[r2SCAN0+D4] NaNdS2 (R-3m): computed E_gap = 4.10 eV
[PBEsol] Hf4Zn3 (P6/mmm, hexagonal): computed E_gap = 0.00 eV
[LDA] SnGe3Se2Te2 (Pm, monoclinic): computed E_gap = 0.24 eV
[LDA] Ti4V3N7 (C2/m), +2% uniaxial strain along [100], other dimensions held: computed E_gap = 0.00 eV
[HSEsol] Ba2ZrSnO6 (Fm-3m, cubic), in the unit cell of Ba2TiSnO6: computed E_gap = 6.42 eV [measured: unstrained BaZr0.5Sn0.5O3 (alloy, Pm-3m): band gap = 4.2 eV (UV-vis diffuse reflectance at room temperature)]
[HSE06@PBE] MgCdZn2O4 (Pmm2): computed E_gap = 2.40 eV
[revPBE] Ru2Pt (C2/c, monoclinic): computed E_gap = 0.00 eV
[PBEsol] ilmenite CdSnO3 (R-3), +3% uniaxial strain along [0001], other dimensions held: computed E_gap = 1.10 eV [measured: unstrained CdSnO3 (ilmenite, R-3): band gap = 3.07 eV]
[mBJ] Sn5GeSi10 (P2, monoclinic), ε_biax = +2% in the (100) plane, all other strains zero: computed E_gap = 0.44 eV
[r2SCAN+D3(BJ)] Li4PH (I41/a): computed E_gap = 1.52 eV
[r2SCAN] Cu2PbO2 (C2/c, monoclinic): computed E_gap = 0.87 eV [measured: band gap = 1.7 eV (powder, optical measurement)]
[B3LYP] B2 rubidium iodide: computed E_gap = 4.73 eV [measured: RbI (phase not stated): band gap = 6.26 eV (10 K)]
[GFN1-xTB (tight binding)] SiGe3 (P-4m2), -3% biaxial strain in the (001) plane, other dimensions held: computed E_gap = 0.00 eV
[GW (G0W0@PBEsol)] 4H-SiC (P63mc), -3% biaxial strain in the (0001) plane: computed E_gap = 2.86 eV [measured: unstrained SiC (4H, P63mc): band gap = 3.25 eV (300 K)]
[PBE] Cs2ScInI6 (Fm-3m, cubic): computed E_gap = 1.97 eV
[r2SCAN] indium(II) telluride (P-6m2, hexagonal), (0001)-plane biaxial strain: -0.75%: computed E_gap = 0.68 eV [measured: unstrained InTe (tetragonal TlSe-type, I4/mcm): band gap = 0.4 eV (77 K, scanning tunnelling spectroscopy)]
[LDA+SOC] Cs2TiF6 (P-3m1): computed E_gap = 4.99 eV
[PBEsol] PbZnSSe (R3m, rhombohedral): computed E_gap = 0.00 eV
[r2SCAN] KLaO2 (R-3m, rhombohedral): computed E_gap = 4.25 eV
[HSE06] Mn2AsBr (P3m1, trigonal), under 3 GPa pressure: computed E_gap = 0.00 eV
[PBE+D3] In6PAs3Sb2 (P3m1), -1.2% biaxial strain in the (0001) plane: computed E_gap = 0.00 eV
[HSE06] InSc2AlO6 (R3, rhombohedral), ε_biax = +1.5% in the (0001) plane, all other strains zero: computed E_gap = 5.25 eV
[PBEsol] LiFe6Ga4 (R-3m, rhombohedral): computed E_gap = 0.00 eV
[PBE0@PBE] alpha-caesium chloride, ε_biax = +1% in the (111) plane, all other strains zero: computed E_gap = 7.44 eV [measured: unstrained CsCl (Pm-3m): band gap = 8.3 eV]
[GW (G0W0@PBE)] Ge4S2SeTe (Pm, monoclinic): computed E_gap = 0.96 eV
[PBE] K2CuGaBr6 (Fm-3m, cubic), under 3 GPa pressure: computed E_gap = 0.00 eV
[PBE0@PBE] In2GaN3 (Cm, monoclinic): computed E_gap = 1.75 eV
[HSE06] InGaP2 (P3m1): computed E_gap = 1.50 eV [measured: InGaP2 (phase not stated): band gap = 1.8 eV]
[LDA (VWN)] Ti2CrPt (Fm-3m, cubic), in the unit cell of Ti2MoPt: computed E_gap = 0.00 eV
[PBEsol] TaRu (P4/mmm), +2% biaxial strain in the (110) plane: computed E_gap = 0.00 eV
[PBEsol] BaSrHf2O6 (Fm-3m): computed E_gap = 3.51 eV
[WC] Li2CdZnF6 (R3, rhombohedral), uniaxial strain ε = +1.6% along [11-20]: computed E_gap = 4.01 eV